Calculated properties

## TiSiO4 (P2)
PBEsol results
remark: doubtful
hole effective mass (harmonic mean over directions): 2.232 m_e

## Y2Al5BN8 (No. 156), at a pressure of 3 GPa
PBE results
volume per atom: 11.6 Å3/atom

## cooperite (platinum monosulfide), [110]–[001] shear strain: +3.6%
PBEsol results
total energy per atom referenced to zero strain: 2.099 meV per atom
shear stress: 1.028 GPa

## face-centered cubic palladium
GFN1-xTB (tight binding) results
volume per atom: 15.8 Å3/atom
measured: volume = 14.75 Å³/atom (diffraction)

## aluminium tantalate (No. 141)
PET-OMAD-S (machine-learned potential) results
volume per atom: 10.6 Å3/atom
measured: AlTaO4 (C2/m): volume = 11.73 Å³/atom (diffraction)

## Sc2InGaO6 (No. 146)
PBEsol results
remark: doubtful
hole effective mass (harmonic mean over directions): 2.258 m_e

## TiHfFe4 (F-43m)
PET-OMat-S (machine-learned potential) results
shear modulus (VRH average): 67.43 GPa
Young's modulus (Voigt–Reuss–Hill average): 170.2 GPa
elastic tensor component C11: 194.5 GPa
elastic tensor component C12: 81.60 GPa
elastic tensor component C44: 75.91 GPa

## TiSnS4 (No. 156), [11-20] axis strained uniaxially by -2.25%
PBE+D3(BJ) results
average transverse strain: 0.481 %

## SrSiAs (No. 146)
PET-OMAD-S (machine-learned potential) results
lowest zone-center optical phonon frequency (negative if imaginary): -88.36 cm⁻¹

## MnFe2Ni5 (No. 21), +1% (001) biaxial strain
MACE-MPA-0 (machine-learned potential) results
total energy per atom referenced to zero strain: 2.490 meV per atom
mean in-plane stress σ∥ (positive = tensile): 3.432 GPa

## TiNbCu4 (No. 38), -1% (001) biaxial strain
PET-OMat-S (machine-learned potential) results
volume per atom: 13.6 Å3/atom

## TaWCrC (No. 164)
PET-OMat-S (machine-learned potential) results
K0: 195 GPa